Calculated properties

| crystal | symmetry | system | functional | result | lab value |
|---|---|---|---|---|---|
| CoBe5 | F-43m | double counting: fixed, kelvin: 600 | PBEsol+DMFT at 600 K with a fixed double counting | magnetic-ion contribution to the states at the poorer edge of the DMFT gap (0 if there is no gap or a wide band sets it) 0.0 % | - |
| BaMnO3 | P-6m2, No. 187 | - | r2SCAN | ΔHf -2.62 eV/atom | - |
| KAuTe2 | P2/c, No. 13 | - | HSEsol | net magnetic moment μ 0.00 Bohr magnetons per atom | - |
| CoSeS | P213 | - | r2SCAN | volume per atom 15.5 Å³ per atom | - |
| YCo6 | P42/mnm, No. 136 | transition: Curie | PBE force theorem, mean field | mean-field Curie temperature from the magnetic force theorem 1392 K | - |
| AgAsS2 | Pc | - | PBE | energy above the convex hull of competing phases 36 meV per atom | - |
| MnWO4 | Cc, No. 9 | - | r2SCAN+U | ΔHf -2.16 eV/atom | MnWO4 (P2/c): formation enthalpy = -1306 kJ/mol (298 K) |
| tetragonal Na3SbS4 | P-421c, No. 114 | ion: Na, by: vacancy, directions: 1 | r2SCAN (on a learned potential's structures, which DFT didn't relax again where its forces were small, with any size correction from that potential's own relaxations) | sodium vacancy migration energy 0.05 eV | - |
| Mn8Zn5Al3 | I4/mmm | - | r2SCAN | net magnetic moment μ 1.78 Bohr magnetons per atom | - |
| CeB12 | Fm-3m | - | the Hubbard-I limit (on PBEsol, with multiplets scaled to measurement) | valence of the f ion in the Hubbard-I limit 3; valence-band-to-f charge-transfer energy in the Hubbard-I approximation 5.4 eV | - |
| Li13Ga5 | Amm2, No. 38 | - | PBE | volume per atom 15.9 Å³ per atom | - |
| Ta6CN2 | P-31m, No. 162 | - | r2SCAN | compression modulus 295 GPa | - |
| cubic Na2MoO4 | - | - | PBE | ΔHf -2.08 eV/atom | formation enthalpy = -364 kcal/mol (298 K) |
| Na2PbHfF8 | I-4, No. 82 | - | r2SCAN | computed band-gap energy 6.21 eV | - |
| RuZnGe | Fdd2 | - | HSE06 | computed direct gap Eg^dir 1.04 eV | - |
| Hf4Cr3Al5 | P-6m2, No. 187 | - | r2SCAN | volume per atom 16.7 Å³ per atom | - |